germanium difluoride in #19 (-3% biaxial strain in the (100) plane) was studied in rev-vdW-DF2, where its cell length a equals 4.838 angstrom, its unit cell dimension b equals 5.049 angstrom, its lattice parameter c equals 7.709 angstrom, its ρ equals 3.902 g/cm^3, its average nearest-neighbor distance equals 1.911 angstrom and its shortest F–X distance (X in the first shell) equals 1.906 angstrom. Experiment gives GeF2 (P212121) a = 4.682, b = 5.158, c = 8.312 Å (diffraction, on the paper's own axes). Experiment gives unstrained GeF2 (orthorhombic, P212121) a density of 3.64 g/cm³ (298 K).